Computed values

Formula; Space group; System; Method; Remark; Calculated largest gap near E_F [eV]; Calculated HOMO-LUMO energy gap ΔE_HL [eV]; experiment
Rb2MgCdF6; P4/mmm; -; HSE; -; 6.632; 6.632; -
chalcopyrite CuGaSe2; -; sodium replacing gallium, 1/10 substitution; r2SCAN+D3(BJ)-ATM; doubtful: the moment doesn't fit the electron count, so bands are partly filled on this k-mesh; 0.647; 0.000; undoped CuGaSe2 (chalcopyrite, I-42d): band gap 1.68 eV
In3Ga3Se5Te; P3m1; cadmium replacing indium (site 3 of 3), 1/9 substitution; r²SCAN; -; 0.462; 0.000; -
In7GaSe6S2; P3m1; neutral S interstitial, 48-atom cell; GW (G0W0 from PBEsol); -; 1.297; 1.297; -
ZrGe2O6; C2/c; lanthanum replacing zirconium, 1/4 substitution; rev-vdW-DF2; -; 3.878; 0.060; -
ZrSHBr; -; 2D sheet; HISS; -; 3.465; 3.465; -
ZrSe2; P63mc; sulfur replacing selenium (site 2 of 2), 1/16 substitution; LDA; -; 0.377; 0.377; undoped ZrSe2 (P-3m1): band gap 1.18 eV
La3ScO6; Amm2; -; r2SCAN+D3(BJ)-ATM; -; 4.094; 4.094; -
NaH2I; P21/m; -; DD-RSH-CAM; -; 7.309; 7.309; -
MgBi2F12; P-1; -; r2SCAN+D3(BJ); -; 5.599; 3.204; -
NaLiTe; Pnma; -; AM05; -; 2.387; 2.387; -
LiAlSe2; Pna21; -; HSE; -; 4.171; 4.171; band gap 3.6 eV (powder, optical band gap)